How well do first-principles methods describe BaAl4Se7 (Pc)?

### Volume
| source | value | notes |
|---|---|---|
| LDA | 24.91 Å³/atom | calculated |
| r2SCANh | 26.7 Å³/atom | calculated |
| MS2 | 26.7 Å³/atom | calculated |
| BEEF-vdW | 27.72 Å³/atom | calculated |
| r2SCAN0 | 26.56 Å³/atom | calculated |
| AM05 | 26.57 Å³/atom | calculated |
| LAK | 27.59 Å³/atom | calculated |
| r²SCAN | 26.78 Å³/atom | calculated |
| HSE06+D3 | 25.06 Å³/atom | calculated |
| HSE06 | 26.98 Å³/atom | calculated |
| revPBE | 28.72 Å³/atom | calculated |
| PBE0 | 26.92 Å³/atom | calculated |
| PBE | 27.52 Å³/atom | calculated |
| PBEsol | 25.87 Å³/atom | calculated |
| expt. | 25.32 Å³/atom | 93 K, diffraction |